With GGA-PBE, we obtain for wurtzite ZnS [P6₃mc] a mean atomic volume of 20 Å³/atom. In the lab, it shows a volume of 19.81 Å³/atom (diffraction).
With AM05, we obtain for Al [Fm-3m] a mean atomic volume of 16 Å³/atom. In the lab, it shows a volume of 16.60 Å³/atom (diffraction).
With GGA-PBEsol, we obtain for fluorite-type SrCl₂ [Fm-3m] (-1% (110) biaxial strain) a mean atomic volume of 27 Å³/atom. In experiments on unstrained SrCl2 (Fm-3m), the volume is 28.30 Å³/atom (diffraction).
Calculations on CaGaGeH [P3m1] with GGA-PBEsol yield a mean atomic volume of 17 Å³/atom. As measured, it has a volume of 17.90 Å³/atom (diffraction).
Calculations on B3 ZnO (+0.75% (001) biaxial strain) with PET-OMat-S (machine-learned potential) yield a mean atomic volume of 12 Å³/atom. Experiment gives unstrained ZnO (P63mc) a volume of 11.90 Å³/atom (298 K, diffraction).
Calculations on GeSi3 [P3m1] (-1% biaxial strain in the (0001) plane) with PET-OMat-S (machine-learned potential) yield a mean atomic volume of 21 Å³/atom.
Calculations on chalcopyrite ZnSiAs2 [I-42d] with GGA-PBEsol yield a mean atomic volume of 21 Å³/atom.
With PET-MAD-S 1.6 (machine-learned potential), we obtain for φ-AgIn₂ (+0.5% (001) biaxial strain) a mean atomic volume of 23 Å³/atom. Experiment gives unstrained AgIn2 (I4/mcm) a volume of 22.17 Å³/atom (diffraction).
Calculations on AlB2-type MgB2 [P6/mmm] (-1.5% uniaxial strain along [11-20]) with GGA-PBEsol yield a mean atomic volume of 9 Å³/atom. When unstrained MgB2 (P6/mmm) is measured, the volume is 9.68 Å³/atom (diffraction).
Calculations on MoAlB MAB phase with PET-OMAD-S (machine-learned potential) yield a mean atomic volume of 11 Å³/atom. When it is measured, the volume is 11.61 Å³/atom (diffraction).
Calculations on antifluorite Li₂O with LDA yield a mean atomic volume of 8 Å³/atom. When it is measured, the volume is 8.22 Å³/atom (diffraction).
With PET-OMAD-S (machine-learned potential), we obtain for beta-SrCN₂ [R-3m] (-1.6% (0001) biaxial strain) a mean atomic volume of 16 Å³/atom. Experimentally, unstrained SrCN2 (R-3m) has a volume of 17.12 Å³/atom (293 K, diffraction).
With GGA-PBE, we obtain for tetragonal WMoRhAl₅ [P4/mmm] a mean atomic volume of 15 Å³/atom.
With GGA-PBEsol, we obtain for cubic LiZnF₃ [Pm-3m] a mean atomic volume of 12 Å³/atom.
Calculations on TiO [P63/mmc] with r²SCAN yield a mean atomic volume of 10 Å³/atom. Experiment gives TiO (Fm-3m) a volume of 9.89 Å³/atom (diffraction).
Calculations on TiAl3 [P4/mmm] with GGA-PBEsol yield a mean atomic volume of 16 Å³/atom.